We ran LDA on In3Ga2P5 in I-4m2 and found that its conduction-band effective mass is 0.08 mₑ.
We ran GFN1-xTB (tight binding) on TiO2 in P3121 and found that its volume is 17 Å³/atom. When TiO2 (P42/mnm) is measured, the volume is 10.39 Å³/atom (300 K, diffraction).
When Mg3PSb in Pmm2 is calculated with PET-OMAD-S (machine-learned potential), the lowest ω_opt(Γ) (< 0 if imaginary) is 70.48 cm-1.
When orthorhombic tridymite (SiO2) in C2221 (+2% uniaxial strain along [001], other dimensions held) is calculated with Tersoff (force field), the total energy per atom referenced to zero strain is 1.145 meV/atom and the longitudinal stress in uniaxial tension (+) or compression (−) is 1.170 GPa.
We ran PBEsol on GeSb2Se4 in R-3m (applied [11-20]–[0001] shear of +1.12%) and found that its total energy per atom referenced to zero strain is 0.350 meV/atom and its shear stress σs is 0.414 GPa.
We ran PBE on Zn2As2O7 in C2/m (biaxially strained by -2.4% in the (010) plane) and found that its conduction-band effective mass is 0.27 mₑ.
When alpha-NaN3 (pressure: 6 GPa) is calculated with HSE06@PBE, the calculated energy band gap is 5.6 eV.
When Pt2NiCu9 in P4/mmm (biaxially strained by -3% in the (110) plane) is calculated with LDA, the length of lattice vector a is 3.621 Å, the lattice constant c is 10.36 Å, the calculated density is 12.50 g/cm3, the average distance from each atom to its closest neighbor is 2.450 Å, the d_min(Ni–first shell) is 2.423 Å and the d_max from Ni to its first coordination shell is 2.643 Å.
We ran r2SCAN on TiTe2 in Pa-3 (in the HfTe2 lattice) and found that its total magnetic moment per atom is 0.7 μB per atom.
We ran PET-OMat-S (machine-learned potential) on ZrSiO4 in F-43m and found that its highest Γ-point phonon frequency of the simulation cell is 1101 cm-1.
We ran SCAN on antiperovskite Co3SnC in Pm-3m (spins ferromagnetic) (remark: doubtful) and found that its volume is 11 Å³/atom.
We ran PBE+D3 on GaAlN2 in P3m1 (remark: without LO-TO splitting) and found that its highest-frequency Γ mode without LO–TO splitting is 712 cm-1.